With SevenNet-l3i5 (machine-learned potential), we obtain for tetragonal AuCuGa2Se4 (gold copper gallium selenide) (I-4) a Hill-averaged shear modulus G_H of 16.55 GPa, a Hill Young's modulus E_H of 45.26 GPa, a C11 of 72.60 GPa, a C12 of 49.58 GPa, a C13 of 49.01 GPa and a C33 of 70.63 GPa.

Measurements on Bi1 F1 O1 (P4/nmm) find a band gap of 3.4 eV. With hybrid DFT (HSE06), we obtain for rhombohedral Bi1 F1 O1 (R-3m) a theoretical direct gap E_g,dir of 4.516 eV.

With DFT-PBEsol, we obtain for defect chalcopyrite ZnAl2Se4 a heat of formation of -0.8 eV atom⁻¹.

Calculations on orthorhombic Ba2CdBi2 intermetallic (Cmc2_1) with PBE0 yield a mean atomic volume of 40 A^3/atom.

Calculations on delta-Al3Ni2 (P-3m1) (+1.5% shear strain between [0001] and [11-20]) with DFT-PBEsol yield a lowest q = 0 optical phonon frequency ν_opt (minus sign if imaginary) of 202.0 cm^-1.

With PBEsol+DMFT, we obtain for CoPt2Al4 (R-3m) a largest paramagnetic-state d-shell local moment at long times of 0.091 μB, a maximum short-time (τ = 0) d-shell moment of 1.356 μB and a quasiparticle mass renormalization of 1.131.

Calculations on rhombohedral Cd1 Se3 Te1 Zn3 (R3m) with r2SCANh yield a theoretical bandgap of 1.6 eV.

Calculations on monoclinic Al1 As1 Si1 (Cm) with hybrid DFT (HSE06) yield a theoretical bandgap of 1.7 eV.

With PET-OMat-S (machine-learned potential), we obtain for monoclinic CsBr2 (cesium bromide) (C2/m) (remark: without LO-TO splitting) an ω_max(Γ) of 215 cm^-1.

With DFT (LDA), we obtain for orthorhombic Al3 As1 Ga2 P4 (Imm2) ((010) in-plane biaxial strain of -2.4%) a theoretical direct gap E_g,dir of 1.041 eV.

Calculations on L12 TiNi3 with SCAN (remark: doubtful: the average over energy may be far from the value at the Fermi level itself, and can even change the other way) yield a DOS near E_F (about ±0.2 eV) of 0.291 states/eV per atom and an average v_F of 2.471 10⁵ m/s.

In the lab, unstrained Cu2ZnGeS4 (I-4) shows a band gap of 2.11 eV (10 K, optical transmission). With DD-PBE0+SOC, we obtain for kesterite Cu2ZnGeS4 (I-4) ((100) in-plane biaxial strain of +2%) a theoretical bandgap of 1.6 eV.

When CrSn2 (Fddd) is measured, the volume is 19.60 Å³/atom (diffraction). Calculations on tetragonal CrSn2 intermetallic (I4/mmm) with optB88-vdW yield a mean atomic volume of 19 A^3/atom.

Calculations on LiAgGa2Te4 (I-42m) with r2SCAN+D3(BJ) (remark: doubtful: it includes the strain energy of another functional's geometry) yield a heat of formation of -0.5 eV atom⁻¹.

With optPBE-vdW, we obtain for orthorhombic Ge1 Pd1 Si1 Zr1 (Pmn2_1) a mean atomic volume of 17 A^3/atom.

With SevenNet-0 (machine-learned potential), we obtain for trigonal YScCu2Ga2 intermetallic (P-3m1) a C44 of 24.86 GPa, a Poisson's ratio from the Hill-averaged bulk and shear moduli of 0.345, a polycrystalline P-wave velocity of 4.370 km s⁻¹, a polycrystalline shear wave velocity of 2.128 km s⁻¹ and a Θ_D (elastic) of 272.4 K.

Calculations on K2NaLiSSe (Pmm2) (-0.5% biaxial strain in the (100) plane) with r2SCAN+D3(BJ) (remark: without LO-TO splitting) yield an ω_max(Γ) of 313 cm^-1.

With HSE06+D3(BJ), we obtain for rhombohedral In3GaSe4 (indium gallium selenide) (R3m) a C13 of 15.21 GPa, a C33 of 44.47 GPa, a C44 of 13.21 GPa and a Poisson's ratio from the Hill-averaged bulk and shear moduli of 0.259.

With G0W0+BSE, we obtain for orthorhombic F3 Sb1 (Ama2) (external pressure of 1 GPa) (remark: doubtful: the step to a band edge, which was taken from another method's bands, may not hold here) an energy of the lowest optically active exciton of 5.996 eV.

Calculations on Ir2CuPt (Fm-3m) with DFT (r2SCAN) yield a heat of formation of 0.3 eV atom⁻¹.

Calculations on ZnPb5Se6 (C2/m) with DFT-PBEsol (remark: doubtful) yield a directional harmonic mean hole mass ⟨1/m_h*⟩⁻¹ of 0.266 m0.

Calculations on rhombohedral C1 Ge1 (R3m) (in the SiC lattice) with DD-r2SCANH yield a theoretical bandgap of 3.1 eV.

With SevenNet-0 (machine-learned potential), we obtain for orthorhombic Nb3Mo intermetallic (Immm) a lowest q = 0 optical phonon frequency ν_opt (minus sign if imaginary) of 88.66 cm^-1.

Calculations on monoclinic Rh2Co3Ni intermetallic (C2/m) (under uniaxial strain of +2% in the [001] direction) with DFT (r2SCAN) (remark: without LO-TO splitting) yield an ω_max(Γ) of 270 cm^-1.